Calculated properties

| compound | space group | case | method | remark | result | experiment |
|---|---|---|---|---|---|---|
| half-Heusler ThNiSn | - | neutral v_Ni center, Ni-rich chemical potentials | DFT (r2SCAN) | - | defect formation energy 1.10 eV | - |
| Sb4SiSe4S4 | F-43m | - | r2SCAN+U | - | D_calc 4.58 g cm⁻³; ΔE vs. competing phases 44 meV atom⁻¹ | - |
| InGaN2 | Pmc21 | (110) facet | r2SCAN+rVV10 | - | VBM depth below vacuum 5.42 eV | - |
| BaCuN | C2/c | (11-1) surface | r2SCAN+rVV10 | - | γ_surf 0.97 J/m² | - |
| Mg8Hg7RhTe16 | R3m | - | r2SCAN+rVV10 | - | shear modulus G 13 GPa; modulus of elasticity in tension 36 GPa | - |
| LiInSn2Sb4 | I-42m | - | r2SCAN+rVV10 | - | D_calc 5.27 g cm⁻³; ΔE vs. competing phases 45 meV atom⁻¹; crystal binding energy relative to isolated atoms 2.91 eV per atom | - |
| Sc5AsS6 | P1 | - | r2SCANh | - | theoretical direct band gap 1.86 eV; bandgap calculated with spin–orbit coupling (SOC) 1.31 eV; D_calc 3.20 g cm⁻³; ΔE vs. competing phases 35 meV atom⁻¹ | - |
| CaHf2ZrN4 | P21/m | - | DFT (r2SCAN) | - | theoretical Eg 0.00 eV | - |
| Rb3In4I7 | R3 | - | hybrid DFT (HSE06) | - | theoretical direct band gap 3.12 eV; bandgap calculated with spin–orbit coupling (SOC) 3.00 eV; D_calc 4.05 g cm⁻³; ΔE vs. competing phases 15 meV atom⁻¹ | - |
| AgCuAl2Te4 | I-4 | - | r2SCAN+rVV10 | - | shear modulus G 21 GPa; modulus of elasticity in tension 57 GPa | - |
| KNbO2 | P-6m2 | - | G0W0 from r2SCAN, before the exciton | - | theoretical QP gap Eg (G₀W₀, no e–h interaction) 1.88 eV | - |
| tetraindium triselenide (In4Se3) | Pnnm | - | DD-RSH-CAM with spin-orbit coupling | - | theoretical Eg 0.58 eV | band gap = 0.65 eV |
| magnesium aluminate (MgAl2O4) | R-3m | - | DFT (r2SCAN) | - | net magnetic moment μ 0.00 μB per atom | - |
| Pd2PtBi2Sb | P63/mmc | - | r2SCAN+rVV10 | - | D_calc 12.03 g cm⁻³; ΔE vs. competing phases 42 meV atom⁻¹; crystal binding energy relative to isolated atoms 4.15 eV per atom; D(EF) 0.40 per eV per atom | - |
| LiInSiTe4 | P2221 | - | r2SCAN+rVV10 | - | D_calc 4.76 g cm⁻³; ΔE vs. competing phases 20 meV atom⁻¹; crystal binding energy relative to isolated atoms 3.18 eV per atom | - |
| LiScHf4Zr15O39 | P1 | (011) surface | DFT (r2SCAN) | - | γ_surf 1.28 J/m² | - |
| carbon dioxide (CO2) | R-3m | - | r2SCAN+rVV10 | - | D_calc 1.80 g cm⁻³; ΔE vs. competing phases 14 meV atom⁻¹; crystal binding energy relative to isolated atoms 5.84 eV per atom | CO2 (cubic, Pa-3): density = 1.56 g/cm³ (194 K) |
| AgCo2Se4 | C2/m | - | r2SCAN+rVV10 | - | D_calc 7.35 g cm⁻³; ΔE vs. competing phases 40 meV atom⁻¹; crystal binding energy relative to isolated atoms 3.69 eV per atom; D(EF) 0.03 per eV per atom | - |
| NdMg2Ni | Cmcm | - | DFT (r2SCAN) | - | D_calc 4.84 g cm⁻³; ΔE vs. competing phases 0 meV atom⁻¹; D(EF) 0.60 per eV per atom | - |
| LaPaB4C2 | R-3m | - | DFT (r2SCAN) | - | shear modulus G 122 GPa; modulus of elasticity in tension 295 GPa | - |
| Lu14ZrTe18 | P1 | - | r2SCAN+rVV10 | - | net magnetic moment μ 0.00 μB per atom | - |
| FeB3 | P21/m | - | DFT (r2SCAN) | - | shear modulus G 230 GPa; modulus of elasticity in tension 543 GPa | - |
| ZrTaN | P4/nmm | NM calculation | DFT (r2SCAN) | - | volume 14.5 Å^3/atom | - |
| Cd2Si2SbAs3 | P2221 | - | hybrid DFT (HSE06) | - | theoretical direct band gap 1.19 eV; bandgap calculated with spin–orbit coupling (SOC) 1.11 eV | - |
| KNaCdTe2 | Cmc21 | - | r2SCAN+rVV10 | - | volume 32.6 Å^3/atom | - |
| Ba2Gd2Co6B6Br | I4/mmm | - | DFT (r2SCAN) | - | weighted surface energy γ̄ (Wulff shape) 0.67 J/m²; surface area fraction of the dominant form on the equilibrium crystal shape 71 %; ECS flatness 5.22; elongation of the equilibrium morphology 1; sphericity (Wulff construction) 0.61; E_f of a 5 nm nanoparticle -0.440 eV per atom | - |
| Zn3Ga6Ge3As4P8 | C2 | - | DFT (r2SCAN) | - | D_calc 4.57 g cm⁻³; ΔE vs. competing phases 7 meV atom⁻¹; crystal binding energy relative to isolated atoms 3.37 eV per atom | - |
| NdSc7Hf8N16 | R-3m | compare: mixture | RPBE | 4f levels left out | electronic band gap from the Hammer–Hansen–Nørskov (RPBE) functional 0.00 eV | - |
| PdTi11O24 | C222 | - | r2SCAN+U | - | compression modulus 191 GPa | - |
| LiIrPd3Zn3 | Cmme | - | DFT (r2SCAN) | - | heat of formation -0.49 eV per atom | - |
| Ru4AlSi3 | Im-3m | - | DFT-PBEsol | - | net magnetic moment μ 0.00 μB per atom | - |
| Ti3C2S2 | R-3m | - | DFT (r2SCAN) | - | compression modulus 70 GPa | - |